Crystal  Space group  System  Method  Remark  Highest optical phonon frequency at Γ [cm^-1]  measured
zinc-blende aluminum arsenide  F-43m  -2% (111) biaxial strain  PBEsol  without LO-TO splitting  367  unstrained AlAs (zinc blende, F-43m): highest zone-centre phonon 363 cm⁻¹ (Raman)
Sc2RuPt  P4/mmm  -  HSE06  without LO-TO splitting  351  -